With MACE-MPA-0 (machine-learned potential), we obtain for a (001) slab of cubic OSSn (P2₁3, No. 198) (5.7 Å film) a surface energy of 0.3 J/m^2.
Calculations on a (010) slab of orthorhombic CKNS (Pbcm, No. 57) (16.4 Å film) with r2SCAN+rVV10 yield an EA of 1.6 eV.
Calculations on a (110) slab of zircon-type LuO₄P (I4₁/amd, No. 141) (9.6 Å film) with PBE (remark: doubtful: it includes the strain energy of another functional's geometry) yield a surface energy of 0.9 J/m^2.
Calculations on the (11-20) surface of InGaTe2 (R-3m) (8.5 Å film) with vdW-DF-cx yield a calculated band gap of 0.0 eV.
With r2SCAN, we obtain for the (010) surface of Pd4Ni2Si3 (Amm2) (21.2 Å film) a work function φ of 4.7 eV.
With PBE+D3(BJ), we obtain for a sheet of In2SeS (R3m) (4 layers) a mean nearest-neighbour distance of 2.598 Å, a thickness between the outermost atoms of 29.81 Å and a mean spacing of neighbouring layers of 8.180 Å.
With PBE0, we obtain for bromine substituting for chlorine in halite (ClNa) (1 in 27) a calculated largest eigenvalue gap in the neighborhood of the Fermi level of 7.105 eV and a calculated ε(lowest unoccupied) − ε(highest occupied) of 7.105 eV. As measured, undoped ClNa (Fm-3m) has a band gap of 9.0 eV (approximate value).
With PBE, we obtain for a (11-20) slab of hexagonal MoN₂Zr (P-6m2, No. 187) (9.0 Å film) a mean nearest-neighbour distance of 2.117 Å, a film thickness measured between the outermost atomic centers of 7.670 Å and a minimum nearest-neighbour distance of 2.032 Å.
Calculations on a neutral silicon-on-tin antisite defect in trigonal Ge₂Si₃Sn (P3m1, No. 156) (24-atom cell) with PBEsol yield an average DOS within approximately ±0.4 eV of the Fermi level of 0.085 states/eV per atom.
Calculations on monoclinic CdMg₂O₆Zn₃ (C2, No. 5) with SevenNet-0 (machine-learned potential) yield a cell volume per atom of 13 Å³ per atom.
Calculations on In substituting for Ge (4-fold site) in Ge3Si3N8 (Imm2) (1 in 6) with PBE (remark: doubtful: it includes the strain energy of another functional's geometry) yield a substitution energy of 2.7 eV.
Calculations on rhombohedral BiO₃Sc (R3c, No. 161) with PBE yield a formation energy per atom of -2.4 eV atom⁻¹.
With PBEsol, we obtain for a neutral vanadium-on-cobalt antisite defect in cubic CoV₃ (Pm-3n, No. 223) (32-atom cell, Co-rich) a formation enthalpy of 1.3 eV.
Calculations on a freestanding sheet of δ-GaSe (1 layer) with LDA yield a calculated band gap of 2.1 eV. Measurements on GaSe (P63mc) find a band gap of 3.5 eV (film, 1 layer, 77 K, scanning tunnelling spectroscopy).
With r2SCAN, we obtain for a (010) slab of orthorhombic Al₂InSb₃ (Imm2, No. 44) (13.5 Å film) an EA of 4.1 eV.
Calculations on BaSrTiPbO6 (Cm) with PBEsol yield an alloy formation enthalpy from the Imm2 parent compounds BaSrPb₂O₆ and BaSrTi₂O₆ of 21.34 meV per atom.
Calculations on In2NAs (P3m1) with MACE-MPA-0 (machine-learned potential) yield a cell volume per atom of 22 Å³ per atom.
With PBE, we obtain for Cr3Te4 (C2/m) a cell volume per atom of 25 Å³ per atom.
With revPBE, we obtain for a freestanding sheet of GeTe₃W an EA of 4.1 eV.
Calculations on 2H-SSeW with LDA yield a cell volume per atom of 18 Å³ per atom.
Calculations on a neutral In vacancy (site 2 of 3) in YSc2In3N6 (Cm) (24-atom cell) with r2SCAN+rVV10 (remark: doubtful) yield a total magnetization of the cell of 3 μB.
With SCAN, we obtain for 1T-Se₂Ti an average DOS within approximately ±0.2 eV of the Fermi level of 0.239 states/eV per atom and a ⟨vF⟩ of 3.958 10⁵ m/s.
With HSE06, we obtain for the (110) surface of rock-salt SrO (Fm-3m) (7.2 Å film) a calculated band gap of 2.8 eV. In experiments on bulk SrO (Fm-3m), the band gap is 5.8 eV.
Calculations on cubic perovskite BaO₃Ti with PBE yield a cell volume per atom of 13 Å³ per atom. In the lab, it shows a volume of 12.86 Å³/atom (diffraction).